According to AM05, tetrataenite (FeNi) (under an applied pressure of 10 GPa) has a V/N of 10.3 Å³ per atom. In experiments on FeNi (P4/mmm) at ambient pressure, the volume is 11.49 Å³/atom (diffraction).
According to DFT (PBEsol), ZrWO5 (Pm, No. 6) has a formation energy from the elements of -2.67 eV per atom.
At the revPBE level, TaMoN2 (P-6m2, No. 187) shows a DOS near E_F (about ±0.2 eV) of 0.406 states/eV per atom.
At the DFT (PBEsol) level, CaMnCoP2 (I-4m2, No. 119) shows an a-axis lattice constant of 3.806 Å, a cell length c of 9.749 Å, a calculated density of 5.077 g/cm³ and an average nearest-neighbor distance of 2.363 Å.
According to DFT (PBE), SrCaCr2O4 (I4/mmm, No. 139) (remark: not the ground state) has a total magnetic moment per atom of 0.75 μB per atom.
According to optB86b-vdW, open-framework Si (Si24) (Cmcm) has a V/N of 21.8 Å³ per atom. In the lab, Si (Fd-3m) shows a volume of 20.02 Å³/atom (298 K, diffraction).
At the HSE06@PBE level, Au2GeO2 (C2/c, No. 15) shows a calculated VBM–CBM gap of 1.56 eV.
At the HSE06@PBE level, a 2D form of MoTe2 (molybdenum ditelluride) shows a valence band maximum below the vacuum level of 4.95 eV.